Computed values

Crystal  Symmetry  Functional  Remark  Result  experiment
CoNiSi2(011) surface  P21/m, No. 11  the study of adsorption in HSE06 (starting from r²SCAN's structures)  -  HSE06 ΔE_ads(H) -0.51 eV; HSE06 adsorption energy of CH3 -0.19 eV; atomic hydrogen adsorption energy minus CH3 adsorption energy with the HSE06 hybrid functional -0.32 eV  -
zirconium trisulfide  P21/m, No. 11  HSE06+D3  -  formation energy from the elements -1.44 eV/atom  formation enthalpy = -619.8 kJ/mol (powder, assessed value from Chemical Thermodynamics of Zirconium)
MgGa2SiN4  Pmn21, No. 31  DFT-PBEsol  -  calculated electronic band gap 3.03 eV  -
Cr8O21  P-1, No. 2  DFT-HSE06  -  calculated electronic band gap 2.49 eV  -
Hg3Cd8RuTe12  P1, No. 1  r²SCAN+rVV10  -  mean atomic volume 33.9 Å³/atom  -
melilite-type strontium zinc silicate  -  r²SCAN+rVV10  -  mass per unit volume 4.15 g/cm³; formation energy ΔEcp relative to the most competing phases -26 meV/atom; E_coh per atom 5.99 eV/atom  -
Ta8Au(210) surface  I4/mmm, No. 139  DFT-r2SCAN  -  work function 4.05 eV  -
Lu7GaW8O32  C2, No. 5  r²SCAN+U  the magnetic order is undecided  magnetization M 0.08 μB per atom  -